Calculated properties

## CuSbCl4 in C2/m, No. 12
PBE+D3(BJ) results
remark: doubtful
harmonic mean of the directional hole effective masses: 2.318 m₀

## cotunnite-type barium dichloride
r²SCAN+D3(BJ) results
mean atomic volume: 29.1 Å³/atom
expt.: volume = 29.24 Å³/atom (diffraction)

## MoSSe, sheet
MS2 results
theoretical bandgap: 1.62 eV

## NbVO5 in Cm, No. 8, ε_biax = -0.8% in the (001) plane
GGA-PBEsol results
remark: without LO-TO splitting
highest-frequency Γ mode without LO–TO splitting: 976 cm-1

## InGaAlSb3 in P3m1
GGA-PBEsol results
remark: doubtful
isotropic shear modulus μ (Hill approximation): 23.02 GPa
E_VRH: 59.65 GPa
elastic stiffness c11: 80.27 GPa
elastic stiffness c12: 38.14 GPa
elastic stiffness c13: 26.41 GPa
elastic stiffness c33: 95.15 GPa

## zircon gadolinium orthovanadate, ε_biax = +2% in the (001) plane
GGA-PBE results
largest local magnetic moment (spin contribution): 6.780 μB
strain energy: 6.244 meV per atom
average in-plane stress (σ_xx + σ_yy)/2 (tensile > 0): 3.674 GPa

## Mn2BiCl in P-6m2, No. 187
RPBE results
net magnetic moment μ: 0.00 μ_B/atom

## TiV2NbO8 in Cmmm
r²SCAN+D3(BJ) results
N(E) within ~0.4 eV of E_F: 0.298 states/eV per atom
spin polarization ratio near the Fermi energy: 99.01 %
largest local magnetic moment (spin contribution): 1.143 μB